First-principles data

- InGa3Se4 (P3m1): PBE+D3(BJ) cell parameter a 3.833 angstrom, c 16.09 angstrom, crystal density 5.189 g/cc, average nearest-neighbor distance ⟨dNN⟩ 2.514 angstrom
- SiO2 (silica) (Pna21), +0.8% uniaxial strain along [001]: PBEsol maximum first-shell bond length around oxygen 1.620 angstrom, average transverse strain -0.009 %
- Rh2O3 (rhodium(III) oxide) (R-3c): r2SCAN volume 10.6 Å³/atom
- double perovskite Ca2MnReO6 (P21/c): PBE+U magnetic moment 0.40 Bohr magnetons per atom
- InGaZnO4 (IGZO) (R3m), +2.4% biaxial strain in the (0001) plane, other dimensions held: PBEsol (remark: without LO-TO splitting) highest optical phonon frequency at Γ 591 1/cm
- SnSe2 (tin diselenide), nanosheet: PBE E_vac − E_VBM 6.04 eV
- LiAlPI (P63mc): PET-MAD-S 1.6 (machine-learned potential) lowest zone-center optical phonon frequency (negative if imaginary) 20.25 1/cm
- InN (indium nitride): HSE06 theoretical band gap 0.75 eV; vs observed: band gap = 0.7 eV (300 K, direct)
- LiMg2Zn (Fm-3m): r2SCAN electronic density of states near the Fermi level (within about 0.2 eV) 0.238 states/eV per atom, average Fermi velocity 11.50 10⁵ m/s
- LiNaO (P4/nmm), -2.4% biaxial strain in the (001) plane, other dimensions held: GW (G₀W₀@LDA) theoretical minimum direct energy gap 6.371 eV
- IrBi2 (P21/c): revPBE volume 26.0 Å³/atom
- Tl2Te5 (I4/m): PBE volume 37.7 Å³/atom
- Pt5InP (P4/mmm), -1% biaxial strain in the (110) plane: PBE electronic density of states near the Fermi level (within about 0.2 eV) 0.183 states/eV per atom, total energy per atom referenced to zero strain 3.931 meV/atom, ⟨σ∥⟩ (tension positive) -3.913 GPa
- AuO2 (I41/amd): PBE+D3(BJ) volume 14.0 Å³/atom
- bcc iron (Im-3m), +2% biaxial strain in the (001) plane: PBE crystal density 8.013 g/cc, average nearest-neighbor distance ⟨dNN⟩ 2.469 angstrom, distance from iron to the closest atom in its first coordination shell 2.469 angstrom, maximum first-shell bond length around iron 2.469 angstrom, ε⊥ (normal to the (001) plane) -1.949 %; vs observed: unstrained Fe (bcc, Im-3m): density = 7.874 g/cm³ (293 K)
- PbVGe2 (P4/mmm): optB86b-vdW magnetic moment 0.39 Bohr magnetons per atom
- InP (indium phosphide), +1% biaxial strain in the (001) plane, other dimensions held: PBEsol+D3(BJ) (remark: without LO-TO splitting) highest optical phonon frequency at Γ 303 1/cm; vs observed: InP (F-43m): highest zone-centre phonon = 304 cm⁻¹ (at room temperature, by Raman scattering, on a single crystal)
- Sr2BiH (P4/mmm): PBE lowest zone-center optical phonon frequency (negative if imaginary) 40.35 1/cm
- FeNi2F9 (P-3m1): PBE+U largest local magnetic moment (spin contribution) 4.370 μ_B
- SrPbTi2O6 (Pmm2): HSEsol theoretical minimum direct energy gap 4.213 eV
- MgZnO2 (Cm), -3% uniaxial strain along [100], other dimensions held: GLLB-SC theoretical band gap 4.33 eV; vs observed: Mg0.5Zn0.5O (alloy): band gap = 4.5 eV (film, metastable solid solution)
- Na4CoO3 (Cc): PBE+U largest local magnetic moment (spin contribution) 2.570 μ_B
- Ti2HfC3 (I4/mmm): PBE theoretical band gap 0.00 eV
- bixbyite In2O3 (Ia-3): PBEsol theoretical band gap 1.01 eV; vs observed: band gap = 2.9 eV (bixbyite)